{"formula": "LaRhSb", "sg": "No. 62", "xc": "r²SCAN", "shear modulus [GPa]": 37, "elastic modulus [GPa]": 99}
{"formula": "Ta₂RuPdSn₂", "sg": "No. 122", "xc": "GGA-PBE", "density ρ [g/cm^3]": 11.10, "energy relative to competing phases [meV atom⁻¹]": 73, "cohesive energy (E_coh) [eV atom⁻¹]": 5.75}
{"formula": "MnBe₃", "sg": "No. 194", "xc": "r²SCAN", "shear modulus [GPa]": 55, "elastic modulus [GPa]": 144}
{"formula": "Cs₃Bi₇", "sg": "No. 146", "xc": "GGA-PBE", "mean atomic volume [Å³ per atom]": 55.9}
{"formula": "vacancy-ordered double perovskite rubidium hexachlorotitanate", "sg": "No. 225", "xc": "HSE", "theoretical lowest direct bandgap [eV]": 3.47}
{"formula": "Mn₂FeZn", "sg": "No. 119", "xc": "r²SCAN", "heat of formation [eV atom⁻¹]": 0.00}
{"formula": "Ag₅Ta₂Nb₃S₁₀", "sg": "No. 160", "xc": "r2SCAN+rVV10", "density ρ [g/cm^3]": 6.95, "cohesive energy (E_coh) [eV atom⁻¹]": 5.09, "DOS at EF [per eV per atom]": 0.05}
{"formula": "thallium bismuth telluride (TlBiTe₂)", "sg": "No. 12", "xc": "r2SCAN+rVV10", "heat of formation [eV atom⁻¹]": -0.30}
{"formula": "ThMgCd2", "sg": "Fm-3m", "xc": "r²SCAN", "magnetization M [μB/atom]": 0.00}
{"formula": "BaCaHf₂O₆", "sg": "No. 26", "xc": "r²SCAN", "theoretical band-gap energy [eV]": 4.61}
{"formula": "mercury(II) tungstate (HgWO₄)", "sg": "No. 15", "xc": "r2SCAN+rVV10", "density ρ [g/cm^3]": 9.31, "energy relative to competing phases [meV atom⁻¹]": -35, "cohesive energy (E_coh) [eV atom⁻¹]": 5.16, "experimental value": "density 9.212 g/cm³ (monoclinic)"}
{"formula": "Tm₃SiN", "sg": "No. 63", "xc": "r²SCAN", "density ρ [g/cm^3]": 9.35, "energy relative to competing phases [meV atom⁻¹]": 106, "DOS at EF [per eV per atom]": 0.57}
{"formula": "MgFeNi2Sb2", "sg": "I-42d", "xc": "r²SCAN", "mean atomic volume [Å³ per atom]": 17.3}
{"formula": "K₂Ni₂F₉", "sg": "No. 156", "xc": "r2SCAN+U", "magnetization M [μB/atom]": 0.23}
{"formula": "ordered Hg₀.₅Cd₀.₅O", "sg": "No. 12", "xc": "HSE06+D3", "heat of formation [eV atom⁻¹]": -0.70}
{"formula": "BaAl2TiO6", "sg": "C2/m", "xc": "r2SCAN+rVV10", "heat of formation [eV atom⁻¹]": -3.31}
{"formula": "Ca₂Tb₃Si₃", "sg": "No. 63", "xc": "r²SCAN", "heat of formation [eV atom⁻¹]": -0.67}
{"formula": "LiBO2", "sg": "P21/c", "xc": "HSE", "theoretical lowest direct bandgap [eV]": 7.41, "experimental value": "optical gap 7.56 eV (vacuum-UV transmission cutoff)"}
{"formula": "Zr₂FeCo₃Si₄", "sg": "No. 115", "xc": "r²SCAN", "shear modulus [GPa]": 120.2, "elastic modulus [GPa]": 300}
{"formula": "BaLa₃O₄N", "sg": "No. 36", "xc": "GGA-PBE", "theoretical lowest direct bandgap [eV]": 1.86}
{"formula": "Sc₇ZrTi", "sg": "No. 40", "xc": "GGA-PBE", "density ρ [g/cm^3]": 3.56, "energy relative to competing phases [meV atom⁻¹]": 25, "cohesive energy (E_coh) [eV atom⁻¹]": 4.46, "DOS at EF [per eV per atom]": 1.74}
{"formula": "KBa₄Sb₃O", "sg": "No. 140", "xc": "GGA-PBE", "mean atomic volume [Å³ per atom]": 37.1}
{"formula": "Bi₂Sb₂Te₃", "sg": "No. 166", "xc": "r2SCAN+D4", "magnetization M [μB/atom]": 0.00}
{"formula": "Li₅AuAs₂", "sg": "No. 51", "xc": "r2SCAN+rVV10", "heat of formation [eV atom⁻¹]": -0.70}